Calculated properties

| formula | symmetry | system | functional | remark | calculated lowest direct bandgap [eV] | measured |
|---|---|---|---|---|---|---|
| In3AlAs4 | Pmm2 | - | HSE | - | 0.906 | - |
| InAl2N3 | I-4m2 | - | GGA-PBEsol | - | 1.721 | - |
| Sc4SSe3Te2 | R3m | - | r2SCAN+D3(BJ) | - | 1.400 | - |
| CdHgS2 | R3m | external pressure of 4.5 GPa | HSE | - | 1.128 | - |
| 1T-hafnium disulphide | P-3m1 | - | DD-PBE0 | - | 2.577 | - |
| SrSbBiO6 | P312 | +3% uniaxial strain along [11-20], other dimensions held | OFR2 | - | 1.760 | - |
| Ca2CdO3 | Immm | - | HSE | - | 3.911 | - |
| 2H-WSe2 | P63/mmc | -3% uniaxial strain along [0001] | HSE06+D3(BJ) | - | 1.871 | unstrained WSe2 (P63/mmc): smallest direct gap 1.69 eV (0 K, reflectance of the A exciton) |
| magnesium cyanamide (MgCN2) | I-42d | - | optB86b-vdW | - | 4.395 | - |
| CaCdSe2 | R-3m | - | r²SCAN | - | 2.298 | - |
| Sr2ZnPbTe4 | P2/m | - | GGA-PBEsol | - | 0.708 | - |
| CdIn2SiO6 | R-3 | - | GW (G0W0@PBEsol) | - | 2.829 | - |
| CaBi2O4 | C2/m | - | GLLB-SC | - | 4.078 | - |
| Na4Au2PBi | Amm2 | - | LDA (VWN) | - | 0.183 | - |
| R-12 (CCl2F2) | Fdd2 | external pressure of 3 GPa | r2SCAN+D3(BJ) | - | 5.928 | - |
| 8H-silicon carbide | P6_3mc | uniaxial ε_[1-100] = +3%, ε⊥ = 0 | HSE | - | 3.777 | unstrained SiC (cubic, F-43m): smallest direct gap 6.0 eV (300 K) |
| Li4CuAsBrCl | Imm2 | - | rev-vdW-DF2 | - | 1.000 | - |
| Ruddlesden–Popper Sr3Ti2O7 | I4/mmm | - | GW (G0W0@r2SCAN) | - | 4.041 | - |
| BaBiO2I | I4mm | +4.5% shear strain between [100] and [001] | M08-HX | - | 5.858 | - |
| BaHfP2O8 | P-3m1 | - | DD-PBE0 | - | 8.184 | - |
| Ga5InN6 | P3m1 | - | HSE | - | 1.851 | - |
| Ba2Zn2AsSbF2 | P4mm | -1% uniaxial strain along [100] | r²SCAN | doubtful: the gap is so narrow that the bands may be crossed or inverted | 0.124 | - |
| ScCu2GaO4 | P-3m1 | external pressure of 8 GPa | DD-RSH-CAM | - | 4.605 | - |
| Zn2SnGeN4 | I-4 | uniaxial ε_[001] = +1%, ε⊥ = 0 | HSE | - | 1.961 | - |
| Sn7GeAs8Se8 | P2 | - | DD-r2SCANH | - | 2.182 | - |
| layered hexagonal MgMoN2 | - | - | HSEsol | - | 2.372 | - |
| K2GeCl6 | I4/m | - | GW (G0W0@PBEsol) | - | 4.597 | - |
| Li2NaTaS4 | P-42m | (001) biaxial strain, ε = +3% | r²SCAN | - | 3.708 | - |
| KZnSb | P6_3/mmc | - | HSE | - | 1.244 | - |
| Mg6SO3Se2 | P1 | - | evGW0@r2SCAN | - | 3.903 | - |
| zirconium germanate (ZrGeO4) | Cmmm | (010) biaxial strain, ε∥ = +1.6%, ε⊥ = 0 | DD-r2SCANH | - | 3.561 | - |
| MgTlAlSeTe3 | P1 | - | GGA-PBEsol | - | 0.537 | - |